DFT results

crystal, space group, system, theory, remark, result, expt.
Cs2 Pb2 S2 Se2 Sr1, No. 12, -, r2SCAN, -, energy of formation -1.3 eV per atom, -
ordered Si0.5Sn0.5, No. 186, at 2 GPa, PBEsol, -, lowest optical phonon at the zone centre (negative if imaginary) 39.49 cm⁻¹; mean lattice thermal conductivity at 300 K 52.99 W/(m K); lattice thermal conductivity across the c axis at 300 K 55.43 W/(m K); lattice thermal conductivity along the c axis at 300 K 48.12 W/(m K); mean lattice thermal conductivity at 300 K with a single isotope of each element 61.50 W/(m K), -
barium silicide, No. 191, "+1% uniaxial strain along [11-20], other dimensions held", r2SCAN, without LO-TO splitting, top optical phonon 417 cm⁻¹, "BaSi2 (orthorhombic, Pnma): highest zone-centre phonon 486 cm⁻¹ (film, Raman microscopy)"
Ba1 Cu1 Ge1, No. 187, -, r2SCAN+SOC, -, density of states within about 0.2 eV of the Fermi level 0.770 states/eV per atom; mean Fermi velocity 3.707 10⁵ m/s, -
Al1 Sb1 Te1 Zn1, No. 160, -, PBEsol, -, bulk modulus 52 GPa, -
Hf1 Ta2 W5, No. 115, -, r2SCAN, -, resistivity at 300 K 11 μΩ cm, -
NaCl-type tin antimonide, -, -, r2SCAN+rVV10, -, density of states within about 0.4 eV of the Fermi level 0.386 states/eV per atom, -
Rh3 Ti1 Y2, No. 123, on the lattice of Sc2TiRh3, PBEsol, -, "resistivity times mean free path, ρλ (along c) 8.882 10⁻¹⁶ Ω m²", -
NiGeO3, R-3, -, MACE-MPA-0 (machine-learned potential), -, lowest optical phonon at the zone centre (negative if imaginary) 157.5 cm⁻¹, -
Mo3 N4 Ti1, No. 187, -, r2SCAN-L, -, energy of formation -0.8 eV per atom, -
Al1 Mn1 Ni1 W1, No. 216, +4.5% shear strain between [001] and [110], PET-OMat-S (machine-learned potential), -, lowest optical phonon at the zone centre (negative if imaginary) 168.7 cm⁻¹, -
ordered Zn0.25Hg0.75S, No. 121, -, revTPSS, doubtful: it includes the strain energy of another functional's geometry, energy of formation -0.2 eV per atom, -
BaSrZnSi, R3m, -, PBEsol, -, lowest optical phonon at the zone centre (negative if imaginary) 66.30 cm⁻¹, -
Al1 As3 Ga1 In1, No. 156, +1.5% uniaxial strain along [0001], PBEsol, -, "energy relative to the unstrained cell 1.937 meV/atom; uniaxial stress, positive in tension 1.710 GPa", -
I1 Se1 Y1, No. 59, -1% biaxial strain in the (001) plane, HSE06+D3, without LO-TO splitting, top optical phonon 214 cm⁻¹, -
KIn3Br4, Cmmm, -, MACE-MPA-0 (machine-learned potential), -, shear modulus (Hill average) 6.66 GPa; Young's modulus (Hill average) 17.83 GPa; Poisson's ratio (Hill average) 0.339; longitudinal speed of sound in a polycrystal 2.677 km/s; transverse speed of sound in a polycrystal 1.321 km/s; elastic Debye temperature 131.0 K, -
Ca1 Mg5 P4, No. 164, -, r2SCAN, -, lattice constant a 4.187 Å; lattice constant c 13.49 Å; density 2.314 g/cm³; mean distance to the nearest neighbour 2.618 Å; shortest distance from Ca to its first shell of neighbours 2.999 Å; longest distance from Ca to its first shell of neighbours 2.999 Å, -
La1 Mg2 Zn3, No. 191, -, PBEsol, -, energy of formation -0.2 eV per atom, -
LaScO3, P-6m2, -, r2SCAN+D3(BJ), -, hole mass (harmonic mean over directions) 1.541 m_e, -
As1 At1 S1, No. 11, -, LDA, -, calculated band gap 0.8 eV, -
ordered FrMnBr0.5Cl2.5, No. 38, +0.8% uniaxial strain along [100], HSE06, not the ground state; without LO-TO splitting, top optical phonon 264 cm⁻¹, -
Co1 H6 Pt1, No. 148, -, LDA, doubtful: it includes the strain energy of another functional's geometry, energy of formation 0.0 eV per atom, -
RuCo2Ag, P3m1, -, MACE-MPA-0 (machine-learned potential), -, energy of formation 0.3 eV per atom, -
ordered Sc0.25Al0.75N, No. 6, +3% biaxial strain in the (100) plane, LDA, -, calculated band gap 3.2 eV, -